[DD-PBE0] NaSrHfBiO6 (F-43m): calculated energy band gap = 3.67 eV
[TPSSh] trigonal Ge₂SnS₂Te (P-3m1) (remark: doubtful: the gap is so narrow that the bands may be crossed or inverted): calculated energy band gap = 0.13 eV
[B1WC] tetragonal AgInSe₂, +2.4% axial strain in the [001] direction: calculated energy band gap = 0.87 eV; vs lab value: unstrained AgInSe2 (I-42d): band gap 1.22 eV (single crystal, 295 K, optical absorption edge)
[r2SCAN] hexagonal Lu (P6₃/mmc), +1.5% axial strain in the [11-20] direction: calculated energy band gap = 0.00 eV; vs lab value: unstrained Lu (P63/mmc): band gap 0 eV (a metal, no gap)
[DD-PBE0] HoSb2O4I (P4/mmm): calculated energy band gap = 1.41 eV
[HSE06] monoclinic LaYTa₂O₈ (P2), [010]–[001] shear strain: +1.2%: calculated energy band gap = 5.60 eV
[HSE06] tetragonal Ni₄Ru₅Cu (P4/mmm): calculated energy band gap = 0.00 eV
[OFR2] orthorhombic InSnBi (Pnma), ε_biax = +1.5% in the (010) plane: calculated energy band gap = 0.00 eV
[revM06] Pb4S3Te (C2/m): calculated energy band gap = 2.20 eV
[rVV10] triclinic C₈H₇BrO₂ (P-1): calculated energy band gap = 2.24 eV
[HISS+SOC] triclinic C₂₆H₂₆Br₂N₂Te₃ (P-1): calculated energy band gap = 1.39 eV
[HSE06] cubic IrAg₇ (Fm-3m), pressurized to 6 GPa: calculated energy band gap = 0.00 eV
[PBEsol] L12 Fe₃Pt, parallel magnetic moments: calculated energy band gap = 0.00 eV
[HSE06] rhombohedral GaIn₃AlN₅ (R3m): calculated energy band gap = 1.17 eV
[r2SCAN0] rhombohedral Cd₂AlBiO₆ (R3), in the Cd₂GaBiO₆ lattice: calculated energy band gap = 2.70 eV
[HSE06] tetragonal AgPbSeF (P4/nmm): calculated energy band gap = 1.97 eV